Computed values

Q: What does rev-vdW-DF2 give for γ-GaSe in R3m (-1.2% (0001) biaxial strain)?
A: The volume is 24.5 Å³/atom.
In experiments on unstrained GaSe (P63/mmc), the volume is 24.24 Å³/atom (diffraction).